DFT results

tetragonal Cu2WTe4 (I-42m, No. 121) was studied in HSE06 hybrid DFT, where its theoretical direct gap E_g^dir equals 1.29 eV. rhombohedral SrSnN2 (R-3m, No. 166) was studied in HSE06 hybrid DFT, where its theoretical direct gap E_g^dir equals 2.22 eV and its theoretical band gap including spin-orbit coupling equals 2.22 eV. tetragonal silicon ditelluride (I41/acd, No. 142) was studied in HSE06 hybrid DFT, where its theoretical direct gap E_g^dir equals 1.84 eV. monoclinic Rb2PdGe2Cl12 (C2/m, No. 12) was studied in r2SCAN+rVV10, where its theoretical direct gap E_g^dir equals 2.15 eV. Experiment gives MgWO4 (P2/c) a band gap of 4.95 eV (77 K, excitation threshold of thermally stimulated luminescence). wolframite-type MgWO4 (P2/c) was studied in HSE06 hybrid DFT, where its theoretical direct gap E_g^dir equals 4.94 eV. Within r2SCANh, trigonal InGaAl8Bi2Sb8 (P3m1, No. 156) is found to have a theoretical direct gap E_g^dir of 0.56 eV, a density ρ of 4.91 g/cm3 and a ΔE vs. competing phases of 19 meV atom⁻¹. monoclinic Na3SrFe2(PO4)3 (C2/c, No. 15) was studied in r2SCAN+U, where its theoretical direct gap E_g^dir equals 3.35 eV. rhombohedral Tl11Nb3O12(TeO3) (R3, No. 146) was studied in HSE06 hybrid DFT, where its theoretical direct gap E_g^dir equals 3.30 eV, its theoretical band gap including spin-orbit coupling equals 3.17 eV, its density ρ equals 6.57 g/cm3 and its ΔE vs. competing phases equals 37 meV atom⁻¹. Within HSE06 hybrid DFT, orthorhombic FeAlN2 (Pna21, No. 33) is found to have a theoretical direct gap E_g^dir of 3.41 eV. In the lab, HfTiO4 (orthorhombic, Pbcn) shows an optical gap of 3.42 eV (film, annealed, indirect allowed transition, XPS Hf:Ti 0.38:0.62, optical absorption). orthorhombic hafnium titanate (Pca21, No. 29) was studied in HSE06 hybrid DFT, where its theoretical direct gap E_g^dir equals 4.39 eV and its theoretical band gap including spin-orbit coupling equals 4.39 eV. monoclinic Ga3PTe3 (Cc, No. 9) was studied in HSE06 hybrid DFT, where its theoretical direct gap E_g^dir equals 1.38 eV. In the lab, BeTe (F-43m) shows a smallest direct gap of 4.1 eV (298 K) and a density of 5.09 g/cm³. wurtzite beryllium telluride (P63mc, No. 186) was studied in HSE06 hybrid DFT, where its theoretical direct gap E_g^dir equals 3.55 eV and its density ρ equals 5.08 g/cm3. monoclinic RaCeN2 (Cm, No. 8) was studied in r2SCANh, where its theoretical direct gap E_g^dir equals 1.22 eV, its density ρ equals 8.45 g/cm3 and its ΔE vs. competing phases equals 37 meV atom⁻¹. Within HSE06 hybrid DFT, MgZn2N2 (P-3m1) is found to have a theoretical direct gap E_g^dir of 1.46 eV, a density ρ of 5.57 g/cm3 and a ΔE vs. competing phases of 76 meV atom⁻¹. Within HSE06 hybrid DFT, TeSe2 (C2) is found to have a theoretical direct gap E_g^dir of 1.25 eV and a theoretical band gap including spin-orbit coupling of 1.08 eV. Within HSE06 hybrid DFT, rhombohedral Li2BiSbSeS3 (R3m, No. 160) is found to have a theoretical direct gap E_g^dir of 1.58 eV. Li2Ti3Pd2AuIn3 (P3m1) was studied in HSEsol, where its theoretical direct gap E_g^dir equals 0.91 eV, its theoretical band gap including spin-orbit coupling equals 0.69 eV and its density ρ equals 8.27 g/cm3. triclinic Al2Ge4O11 (P-1, No. 2) was studied in HSE06 hybrid DFT, where its theoretical direct gap E_g^dir equals 4.24 eV. Within HSE06 hybrid DFT, cubic Li3Bi3Te2O12 (Ia-3d, No. 230) is found to have a theoretical direct gap E_g^dir of 4.46 eV. tetragonal PbGeO4 (I41/a, No. 88) was studied in HSE06 hybrid DFT, where its theoretical direct gap E_g^dir equals 1.17 eV. B8AsP (R3m) was studied in HSE06 hybrid DFT, where its theoretical direct gap E_g^dir equals 2.17 eV. NaCu2SiS2F3 (P2) was studied in HSE06 hybrid DFT, where its theoretical direct gap E_g^dir equals 2.41 eV, its density ρ equals 2.97 g/cm3 and its ΔE vs. competing phases equals 79 meV atom⁻¹. orthorhombic Ba4In2O7 (Cmcm, No. 63) was studied in HSE06 hybrid DFT, where its theoretical direct gap E_g^dir equals 2.97 eV and its theoretical band gap including spin-orbit coupling equals 2.88 eV. Ca5In2Sb2P4 (Pbam) was studied in HSE06 hybrid DFT, where its theoretical direct gap E_g^dir equals 0.43 eV. Within HSE06 hybrid DFT, cubic Mg6TiO8 (Fm-3m, No. 225) is found to have a theoretical direct gap E_g^dir of 5.59 eV, a density ρ of 3.57 g/cm3 and a ΔE vs. competing phases of 29 meV atom⁻¹. rhombohedral Hg2Hf7O16 (R-3, No. 148) was studied in HSE06 hybrid DFT, where its theoretical direct gap E_g^dir equals 3.34 eV and its theoretical band gap including spin-orbit coupling equals 3.17 eV. Within HSE06 hybrid DFT, trigonal CdInPS (P3m1, No. 156) is found to have a theoretical direct gap E_g^dir of 1.37 eV, a theoretical band gap including spin-orbit coupling of 1.19 eV, a density ρ of 5.09 g/cm3 and a ΔE vs. competing phases of 165 meV atom⁻¹. Experimentally, Mo0.5W0.5S2 (alloy, 2H, P63/mmc) has a smallest direct gap of 1.94 eV (80 K, reflectance spectroscopy). Experimentally, WMoS4 (alloy, P63/mmc) has a band gap of 1.4 eV (photoluminescence at ambient conditions). Within HSE06+D3, hexagonal WMoS4 (P-6m2, No. 187) is found to have a theoretical direct gap E_g^dir of 2.04 eV, a theoretical band gap including spin-orbit coupling of 1.27 eV, a density ρ of 6.70 g/cm3 and a ΔE vs. competing phases of 9 meV atom⁻¹. rhombohedral BiAlO3 (R3c, No. 161) was studied in HSE06 hybrid DFT, where its theoretical direct gap E_g^dir equals 4.14 eV and its theoretical band gap including spin-orbit coupling equals 3.71 eV. Within HSE06 hybrid DFT, orthorhombic IrC3O3Cl (Pma2, No. 28) is found to have a theoretical direct gap E_g^dir of 1.46 eV. Within PBE0, LiCaPO4 (P31c) is found to have a theoretical direct gap E_g^dir of 7.81 eV and a density ρ of 2.86 g/cm3. Within HSE06 hybrid DFT, tetragonal LaPaO4 (P4/mmm, No. 123) is found to have a theoretical direct gap E_g^dir of 4.12 eV, a density ρ of 8.69 g/cm3 and a ΔE vs. competing phases of 45 meV atom⁻¹.